Simulation summary

When orthorhombic N<sub>2</sub>NbTa (space group No. 38) is calculated with vdW-DF-cx (remark: doubtful: it includes the strain energy of another functional's geometry), the formation energy is -1.6 eV per atom.
We ran r2SCAN+rVV10 on hexagonal B<sub>3</sub>InN<sub>2</sub>P<sub>2</sub> (space group No. 187) (remark: doubtful: it includes the strain energy of another functional's geometry) and found that its formation energy is 0.5 eV per atom.
We ran RPBE on monoclinic Ga<sub>3</sub>InO<sub>6</sub> (space group No. 8) and found that its formation energy is -1.6 eV per atom.
We ran DFT (PBE) on B2 AlIr (space group No. 221) and found that its formation energy is -0.9 eV per atom. In experiments on it, the formation enthalpy is -185 kJ/mol (give or take 0.018, by direct synthesis calorimetry).
We ran DFT (PBE) on β-MnO<sub>2</sub> (remark: not the ground state) and found that its formation energy is -1.7 eV per atom. When it is measured, the formation enthalpy is -520 kJ/mol (298 K, Kubaschewski thermochemical tables).
We ran r2SCAN+D3(BJ)-ATM on orthorhombic FInO (space group No. 70) and found that its formation energy is -2.3 eV per atom.
We ran DFT (PBEsol) on rhombohedral CoMn<sub>2</sub>PdSb<sub>2</sub> (space group No. 160) (remark: doubtful: it includes the strain energy of another functional's geometry) and found that its formation energy is -0.1 eV per atom.
We ran DFT (PBEsol) on monoclinic NbSe<sub>8</sub>TaV<sub>2</sub> (space group No. 12) (remark: doubtful: it includes the strain energy of another functional's geometry) and found that its formation energy is -0.6 eV per atom.
When ZrTi3S8 (space group P-4m2) is calculated with DFT (PBEsol), the formation energy is -1.2 eV per atom.
When InGa4P5 (space group Imm2) is calculated with DFT-LDA, the formation energy is -0.4 eV per atom.
We ran PBE+U on Pd3In2MnO8 (space group P-1) and found that its formation energy is -1.4 eV per atom.
When monoclinic CdMgO<sub>4</sub>Zn<sub>2</sub> (space group No. 6) is calculated with MACE-MPA-0+D3(BJ) (machine-learned potential), the formation energy is -1.8 eV per atom.